DFT results

Task: estimate the rev-vdW-DF2 result for Sn$_{4}$S$_{4}$SeTe$_{3}$ [No. 156].
Answer: volume 26.7 Å^3/atom

Task: estimate the DFT-PBEsol result for Ruddlesden-Popper Sr$_{2}$TiO$_{4}$.
Answer: volume 13.4 Å^3/atom
Experiment gives it a volume of 13.58 Å³/atom (diffraction).

Task: estimate the DFT-PBEsol result for TaV$_{2}$CrN$_{4}$ [No. 160] (remark: doubtful).
Answer: volume 9.1 Å^3/atom

Q: What does DFT-r2SCAN give for PdAu$_{6}$Al [No. 139]?
A: The volume is 16.8 Å^3/atom.